1. LaCu2Au4 [P63/mcm]: DFT (r2SCAN) density 13.56 g/cm³, energy above competing phases 11 meV/atom, cohesive energy 4.10 eV/atom, states at Fermi level 0.39 per eV per atom
2. kappa-Fe3AlC [Pm-3m], (100) surface: DFT-PBEsol surface energy 2.40 J/m2
3. Heusler ScPt2Sn, (111) surface: DFT (r2SCAN) work function 4.65 eV
4. Cu2Hg2O5 [P-1]: r2SCAN+rVV10 density 8.04 g/cm³, energy above competing phases 88 meV/atom, cohesive energy 3.16 eV/atom
5. MoSi2As4 [P6_3/mmc]: r2SCAN+rVV10 volume 21.0 Å³/atom
6. Sc2VN3 [C2/m], double counting: fixed, bands: pbesol, kelvin: 600: PBEsol+DMFT at 600 K with a fixed double counting, paramagnetic paramagnet's gap by DMFT 0.0 eV, mass enhancement by DMFT 1.95, electronic heat capacity coefficient γ by DMFT, per formula unit 14.2 mJ/(mol K²), paramagnet's largest lasting local moment along one axis by DMFT 0.82 μB, largest instantaneous local moment along one axis by DMFT 1.89 μB
7. CrRu6Ga4Al [Immm]: DFT (r2SCAN) net moment 0.08 μB/atom
8. Sr2TiVN4 [P4mm], double counting: following, bands: r2scan, kelvin: 600: r2SCAN+DMFT at 600 K magnetic ions' share of the states at the poorer edge of the gap by DMFT, taken as 0 if there is no gap or a wide band sets it 0.00 %
9. Nb3Mo2C [P4/nmm], no spin: DFT (r2SCAN) density 8.82 g/cm³, cohesive energy 6.66 eV/atom, states at Fermi level 0.549 per eV per atom
10. Zr3FeCo8Al4 [Pm-3m]: DFT (r2SCAN) density 7.15 g/cm³, energy above competing phases 43 meV/atom, cohesive energy 5.05 eV/atom, states at Fermi level 0.26 per eV per atom
11. Nb2Mn [I4/mmm]: DFT (r2SCAN) energy of formation 0.06 eV/atom
12. Cs2KOsO6 [P-42_1m]: hybrid DFT (HSE06) calculated least direct gap 2.76 eV
13. Bi2NiTcO6 [R3]: r2SCAN+rVV10 net moment per magnetic atom with spins free to turn 0.50 μB
14. wurtzite BeO [P63mc]: derived from r2SCAN and from AFQMC on cohesion (with the RPA's size correction) cohesive energy per volume by AFQMC 0.905 eV/Å³
15. LaYHfSe5 [P21/c]: r2SCAN+rVV10 calculated least direct gap 1.14 eV
16. VO [P6_3/mmc], (10-10) surface: DFT (r2SCAN) ionization energy 3.97 eV
17. Ba8Ta9O27 [P4/mmm]: DFT (r2SCAN) energy of formation -3.17 eV/atom
18. Ca5CAs2 [P2_1/m]: DFT (r2SCAN) energy of formation -0.84 eV/atom
19. LuRu [Pm-3m]: DFT (r2SCAN) volume 18.2 Å³/atom; vs observed: volume 18.45 Å³/atom (diffraction)
20. Ti3MnFe4Co4Si4 [Fm-3m]: DFT (r2SCAN) energy of formation -0.50 eV/atom
21. HfNbCu2 [Pm]: DFT (r2SCAN) energy of formation -0.09 eV/atom
22. CaCu3HfTc3O12 [P2_1/m]: r2SCAN+U density 6.88 g/cm³, energy above competing phases 21 meV/atom
23. Hf3Co4Pd2In3 [I4/mmm], (001) surface, another cut: DFT (r2SCAN) work function 3.96 eV
24. NiMo2O6 [P4_2/mnm]: r2SCAN+U shear modulus 95 GPa, Young's modulus 247 GPa